Simulation summary

Task: estimate the WC result for Tl2GeClBr3 (Immm, #71).
Answer: calculated electronic band gap 0.99 eV

Q: What does TPSS give for ScCa2TaO6 (Fm-3m, #225) (lattice parameters set to ScPb2TaO6 values)?
A: The calculated electronic band gap is 3.20 eV.

Q: What does DFT-r2SCAN give for tetragonal barium titanium oxide?
A: The calculated electronic band gap is 2.23 eV.
Experiment gives it a band gap of 3.2 eV.

Q: What does DFT-r2SCAN give for α-tungsten monocarbide (biaxially strained by +0.75% in the (11-20) plane)?
A: The calculated electronic band gap is 0.00 eV.
As measured, unstrained WC (P-6m2) has a band gap of 0 eV (a metal, no gap).

Task: estimate the HSE06+D3 result for thiophosphoryl trifluoride (PSF3) (Pmn2_1, #31).
Answer: calculated electronic band gap 6.04 eV

Q: What does PBE0 give for Cs2La2TeSe3 (P3m1, #156)?
A: The calculated electronic band gap is 3.05 eV.

Q: What does DFT-PBEsol give for RbAmO2F2 (R-3m, #166) (biaxially strained by +1.5% in the (11-20) plane) (remark: doubtful)?
A: The calculated electronic band gap is 0.00 eV.

Task: estimate the mBEEF result for InGa3BAs5 (R3m, #160) (at 2 gigapascals).
Answer: calculated electronic band gap 0.00 eV

Q: What does DFT-HSE06 give for Pb3Y2MoO9 (P-3m1, #164)?
A: The calculated electronic band gap is 3.24 eV.

Task: estimate the HISS result for Co3Zn2B2 (Cmmm, #65) (alternating spin-up and spin-down (100) planes) (remark: doubtful: the cell isn't fully relaxed).
Answer: calculated electronic band gap 0.00 eV

Q: What does HSE12s give for NiAgCuAl (Pmmm) (+3% biaxial strain in the (001) plane)?
A: The calculated electronic band gap is 0.00 eV.

Task: estimate the r2SCAN+D3(BJ) result for Po3Sb2 (R-3m, #166).
Answer: calculated electronic band gap 0.00 eV